Simulation summary

Calculations on a (101)-oriented surface of tetragonal RbAu$_{4}$In$_{2}$ (#140) (t$_{film}$ = 6.0 Å) with DFT-PBEsol yield a DOS near E$_{F}$ (about ±0.2 eV) of 0.350 states/eV per atom.
With DFT-PBE, we obtain for a neutral Sn monovacancy in cubic SnS$_{2}$ (#227) (simulation box of 48 atoms) a computed maximum gap around the Fermi energy of 0.533 eV and a computed energy of the lowest unoccupied state relative to the highest occupied state of 0.079 eV. Experimentally, undoped SnS2 (berndtite, P-3m1) has a band gap of 2.1 eV.
With PBE+D3+SOC, we obtain for a two-dimensional (2D) nanosheet of ordered Sn$_{0.5}$Ge$_{0.5}$Se$_{0.25}$S$_{1.75}$ (remark: doubtful) an electron affinity of 5.49 eV.
Calculations on N incorporated on the O sublattice (site 3 of 5) in coesite (SiO$_{2}$) (on 1 of 16 sublattice sites) with DFT-PBE yield a total spin moment per cell of 1 Bohr magnetons and a maximum local spin moment of 0.566 Bohr magnetons.
Calculations on hexagonal Sr$_{3}$CrN$_{3}$ (#176) with DFT-PBE yield a length of lattice vector a of 7.822 Å, a c of 5.243 Å, a mass per unit volume of 4.266 g/cc, an average nearest-neighbor distance of 2.133 Å and a min. internuclear distance of 1.726 Å. In the lab, Sr3CrN3 (P63/m) shows a = 7.724, c = 5.249 Å (single crystal, single-crystal X-ray diffraction).
Calculations on a (010)-oriented surface of orthorhombic ordered Ta$_{0.5}$Nb$_{0.5}$As$_{0.5}$P$_{0.5}$ (#44) (t$_{film}$ = 10.2 Å) with PET-OMat-S (machine-learned potential) yield a specific surface energy of 2.38 J/m².
With PBE0@PBE, we obtain for a (11$\bar{2}$0)-oriented surface of rhombohedral ordered ZnS$_{0.5}$Te$_{0.5}$ (#160) (t$_{film}$ = 8.1 Å) a computed min. direct gap of 3.520 eV.
With DFT-PBEsol, we obtain for a (11$\bar{2}$0)-oriented surface of rhombohedral ordered Sn$_{0.5}$Ge$_{0.5}$Se$_{0.5}$Te$_{0.5}$ (#160) (t$_{film}$ = 8.4 Å) an ionization energy of 4.67 eV.
Calculations on a (110)-oriented surface of B2 CoAl (#221) (t$_{film}$ = 6.0 Å) with MEAM (force field) yield a specific surface energy of 1.76 J/m².
With DFT (LDA), we obtain for a two-dimensional (2D) nanosheet of beta-PbO (1-layer) a directionally averaged hole effective mass (harmonic mean) of 1.313 mₑ.
With DFT (LDA), we obtain for the (11-20) surface of K4BePAs (R3m) (8.5 Å film) (remark: doubtful: it includes the strain energy of another functional's geometry) a specific surface energy of 0.45 J/m².
With DFT-PBE, we obtain for a (001)-oriented surface of orthorhombic CsI$_{3}$ (#62) (t$_{film}$ = 5.2 Å) an electron affinity of 4.03 eV.
Calculations on a (010)-oriented surface of orthorhombic MoP$_{2}$ (#36) (t$_{film}$ = 16.7 Å) with DFT-PBE yield an electron work function of 4.93 eV.
With DFT-r2SCAN, we obtain for a neutral S vacancy (site 1 of 3) in Zn5S3Se2 (Cm) (30-atom cell, from the pure elements) a formation energy of 4.02 eV.
With DFT-PBEsol, we obtain for In2AlN2As (Pm) a length of lattice vector a of 6.358 Å, a unit-cell parameter b of 3.542 Å, a c of 9.031 Å and a β angle of the conventional unit cell of 93.36 degrees.
With DFT-r2SCAN, we obtain for Ca3SiN (Pm-3m) a ν$_{VRH}$ of 0.224, a longitudinal wave velocity of the polycrystalline aggregate of 6.932 km/s, an aggregate shear-wave velocity V$_{S}$ of 4.135 km/s and a Debye temperature Θ$_{D}$ from the average sound velocity of 487.1 K.
With DFT-PBE, we obtain for orthorhombic Ta$_{2}$CN (#51) a DOS near E$_{F}$ (about ±0.4 eV) of 0.432 states/eV per atom.
With DFT-PBEsol, we obtain for a neutral H interstitial in BN (P-6m2) (36-atom cell, B-rich) (remark: doubtful: it includes the strain energy of another functional's geometry) a formation energy of 3.09 eV.
Calculations on Be2ZnF6 (C222) with HSE06@PBE yield a computed band gap E$_{g}$ of 8.40 eV.
With r2SCAN+rVV10, we obtain for a neutral S-on-W antisite in NbW2MoS8 (P-6m2) (36-atom cell) a mean outward NN displacement Δr around the defect of 0.095 Å and a greatest distance moved by any host atom of 0.184 Å.
With DFT (LDA), we obtain for F incorporated on the O sublattice (site 2 of 6) in trigonal CuZnO$_{2}$ (#156) (on 1 of 18 sublattice sites) (remark: doubtful: it includes the strain energy of another functional's geometry) a substitution energy E$_{sub}$ of -1.13 eV.
Calculations on monoclinic ordered BiSbSe$_{1.5}$Te$_{1.5}$ (#12) with PBE+D3(BJ) yield a length of lattice vector a of 19.54 Å, a unit-cell parameter b of 4.216 Å, a c of 7.305 Å, a mass per unit volume of 7.126 g/cc, an average nearest-neighbor distance of 2.904 Å and a β angle of the conventional unit cell of 97.04 degrees.
With DFT-PBE, we obtain for rhombohedral WTi$_{3}$C$_{4}$ (#166) a DOS near E$_{F}$ (about ±0.2 eV) of 0.265 states/eV per atom.
With DFT-PBEsol, we obtain for the (010) surface of Li2ScBiS4 (C2/m) (9.4 Å film) an ionization energy of 5.12 eV.
With MACE-MPA-0 (machine-learned potential), we obtain for a substitutional N atom in tetragonal C (#141) ((001)-oriented, in-plane biaxial strain of -1%, 1 of 32 sites doped) a substitution energy E$_{sub}$ of 1.12 eV.
Calculations on trigonal ordered In$_{0.5}$Al$_{0.5}$P (#156) with HSE06@PBE yield a computed band gap E$_{g}$ of 2.17 eV. Measurements on In0.5Al0.5P (alloy, F-43m) find a smallest direct gap of 2.61 eV (film, 6e+17 carriers per cm³, p-type cladding layer in laser structure, photoreflectance).
Calculations on the (11-20) surface of InAlPSb (R3m) (4.3 Å film) with PBE+D3(BJ) yield an ionization energy of 5.31 eV.
Calculations on Bi incorporated on the Te sublattice in cubic HgTe (#216) (with 25% bismuth) with PBEsol0 (remark: doubtful: the k-mesh, or the interpolation on it, may be too coarse) yield a computed energy of the lowest unoccupied state relative to the highest occupied state of 0.000 eV, a total spin moment per cell of 0.250 Bohr magnetons and a maximum local spin moment of 0.073 Bohr magnetons.
With SevenNet-l3i5 (machine-learned potential), we obtain for a neutral Ge-on-Sn antisite in SnGeSiN4 (P21/m) (28-atom cell, from the pure elements) a formation energy of -0.80 eV.
With r2SCAN+D3(BJ), we obtain for Bi3SbS6 (Cm) a conduction-band effective mass of 0.28 mₑ.
Calculations on a sheet of HfPtS2Se2 (Pm) (2 layers) with GLLB-SC yield a conduction-band effective mass of 0.44 mₑ.
Calculations on a (10$\bar{1}$0)-oriented surface of rhombohedral ordered Sc$_{0.5}$Al$_{0.5}$N (#166) (t$_{film}$ = 5.3 Å) with DFT-HSE06 yield a computed min. direct gap of 1.317 eV.